formula & symmetry & system & method & remark & result & measured \\
\hline
CrB-type strontium monosilicide(001) surface & Cmcm, orthorhombic & 12.1 Å film & PBE & doubtful & density of states within about 0.2 eV of the Fermi level 0.241 states/eV per atom & - \\
phenacite-type germanium(IV) nitride(0001) surface & - & 4.6 Å film & PBE0@PBE & - & computed band gap 2.27 eV & - \\
ZnRuFeGe & I4/mmm, tetragonal & - & PET-OMat-S (machine-learned potential) & - & shear modulus (Hill average) 42.93 GPa; Young's modulus (Hill average) 116.5 GPa; highest zone-centre vibration of the computed cell 252.0 cm⁻¹ & - \\
B6N3AsP2 & P31m, trigonal & - & PBEsol0 & - & computed band gap 1.79 eV & - \\
rock-salt lanthanum antimonide(110) surface & Fm-3m, cubic & 4.6 Å film & PBEsol & - & ionization energy 3.95 eV & - \\
SnPbSc2O6 & R3, rhombohedral & - & PBEsol & - & lattice constant a 5.535 Å; lattice constant c 14.67 Å & - \\
ZrTiNTe2 & R3m, rhombohedral & - & PBE+D3(BJ) & - & lowest optical phonon at the zone centre (negative if imaginary) 67.90 cm⁻¹ & - \\
TaSi(0001) surface & P63/mmc, hexagonal & 9.8 Å film & PBE & doubtful: it includes the strain energy of another functional's geometry & surface energy 1.21 J/m2 & - \\
cubic palladium diselenide & - & - & optB86b-vdW & doubtful: it includes the strain energy of another functional's geometry & formation energy -0.26 eV/atom & - \\
alpha-quartz silicon dioxide(0001) surface & - & 5.5 Å film & PBE & - & ionization energy 8.28 eV & SiO2 (amorphous): ionisation energy 9.4 eV \\
MoW2Ta(001) surface & C2/c, monoclinic & 6.8 Å film & WC & doubtful: it includes the strain energy of another functional's geometry & surface energy 3.48 J/m2 & - \\
SiGe5N8 & I-4, tetragonal & - & MACE-MPA-0 (machine-learned potential) & - & shear modulus (Hill average) 95.35 GPa; Young's modulus (Hill average) 244.6 GPa; elastic constant C11 268.5 GPa; elastic constant C12 149.9 GPa; elastic constant C13 145.7 GPa; elastic constant C33 267.3 GPa & - \\
hafnium mononitride(10-10) surface & P63/mmc, hexagonal & 10.8 Å film & PBEsol & - & work function 3.82 eV & HfN (Fm-3m): work function 3.7 eV \\
theta-aluminium oxide(110) surface & - & 5.7 Å film & rigid-ion Morse (force field) & - & surface energy 2.60 J/m2 & Al2O3 (phase not stated): mean surface energy 0.905 J/m² (face) \\
PtRbCsCl6 & F-43m, cubic & - & r2SCAN & - & volume 29.1 Å³/atom & - \\
tungsten disulphide & P63/mmc, hexagonal & nanosheet, 1 layer & HSE06 & - & ionization energy 6.10 eV & WS2 (R3m): ionisation energy 5.74 eV (film, 1 layer) \\